Calculated properties

Crystal & Space group & Case & Theory & Remark & Result & measured \\
\hline
Ba$_2$FePbO$_6$ & Fm-3m & - & DFT-LDA & not the ground state & density of states within about 0.2 eV of the Fermi level 0.266 states/eV per atom; spin polarisation near the Fermi level -62.93 %; largest spin moment on one atom 2.664 μB & - \\
VMnFeMg & P-43m & - & r2SCAN+rVV10 & doubtful & energy of formation 0.04 eV/atom & - \\
GeClBr & C2/m & at 2 GPa & r2SCAN+rVV10 & - & longest distance from Ge to its first shell of neighbours 3.169 Å; change in volume -10.06 % & - \\
Sc2O3 & Pbcn & - & PBE0 & - & calculated band gap 6.15 eV & Sc2O3 (Ia-3): band gap 5.9 eV (single crystal) \\
Sr2Cu2Al & R-3m & -2.4% biaxial strain in the (0001) plane & r2SCAN meta-GGA & - & lattice constant a 4.166 Å; lattice constant c 27.84 Å; density 3.921 g/cm³; mean distance to the nearest neighbour 2.675 Å; shortest distance from Cu to its first shell of neighbours 2.441 Å; longest distance from Cu to its first shell of neighbours 2.546 Å & - \\
La2C2As4ClF & Pm & - & HSE06 hybrid DFT & - & energy of formation -0.68 eV/atom & - \\
InSiGe2C3N & Pm & - & TASK & - & hole mass (harmonic mean over directions) 0.502 m_e & - \\
AsSe2 & P-3m1 & - & GGA-PBEsol & doubtful & mean Fermi velocity 7.622 10⁵ m/s & - \\
C$_6$H$_5$BrN$_2$ & P-1 & at 4 GPa & r2SCAN+D3(BJ) & doubtful: the cell isn't fully relaxed & mean electron mass 1.35 m_e & - \\
Mn2C & Pnnm & spins parallel & DFT-LDA & - & calculated band gap 0.00 eV & - \\
Sc2IrCu & Fm-3m & - & HISS & - & bulk modulus 136 GPa & - \\
MnFe$_{15}$ & Pm-3m & - & r2SCAN meta-GGA & doubtful & volume 12.0 Å³/atom & - \\
Mg$_3$NbIr$_4$ & Cmmm & - & HSE06 hybrid DFT & doubtful: it includes the strain energy of another functional's geometry & energy relative to the P4/mmm order 14.36 meV/atom & - \\
Y$_4$P$_3$Bi & Pm-3m & - & SOGGA11 & - & shear modulus (Hill average) 48.14 GPa; Young's modulus (Hill average) 118.0 GPa; elastic constant C11 168.0 GPa; elastic constant C12 23.50 GPa; elastic constant C44 36.48 GPa; Poisson's ratio (Hill average) 0.226 & - \\
Ga$_2$P$_2$SnO$_8$ & P-3 & - & BEEF-vdW & - & hole mass (harmonic mean over directions) 2.915 m_e & - \\
La$_3$Mg$_4$Lu & P4/mmm & - & HSE06 hybrid DFT & - & volume 30.2 Å³/atom & - \\
Ca2Ga2O5 & Ima2 & +2% biaxial strain in the (001) plane, other dimensions held & GW (G0W0@HSE06) & - & calculated smallest direct gap 4.405 eV & - \\
BaZrO$_3$ & I4/mcm & - & MACE-MPA-0 (machine-learned potential) & - & energy of formation -3.38 eV/atom & BaZrO3 (cubic, Pm-3m): formation enthalpy -1769 kJ/mol (298 K) \\
KRbLiHgF$_6$ & I-4m2 & - & GGA-PBEsol & - & density of states within about 0.4 eV of the Fermi level 0.453 states/eV per atom & - \\
Pt$_6$Pd$_5$Si & Cmmm & at the lattice parameters of Pt$_6$Ni$_5$Si & GGA-PBEsol & - & density of states within about 0.4 eV of the Fermi level 0.935 states/eV per atom & - \\
Sc$_5$Sb$_4$Se & I4/m & uniaxially strained by -0.75% along [100] & PET-OMAD-S (machine-learned potential) & - & volume 23.4 Å³/atom & - \\
Sc$_3$CoAg$_2$ & Cmmm & +1.2% equibiaxial strain in (001) & r2SCAN+rVV10 & - & volume 18.2 Å³/atom & - \\
AlB2-type CrB$_2$ & - & +3% equibiaxial strain in (0001) & GGA-PBEsol & - & density of states within about 0.2 eV of the Fermi level 0.842 states/eV per atom; mean Fermi velocity 2.772 10⁵ m/s; spin polarisation near the Fermi level 35.96 %; largest spin moment on one atom 0.283 μB; energy relative to the unstrained cell 16.65 meV/atom; mean in-plane stress, positive in tension 14.39 GPa & CrB2 (P6/mmm): ordered moment 0.5 μB (for Cr, in a cycloidal order, by neutron scattering, on a very thin sample) \\
Au4TeSeS6 & P1 & - & DFT-LDA & doubtful & hole mass (harmonic mean over directions) 1.097 m_e & - \\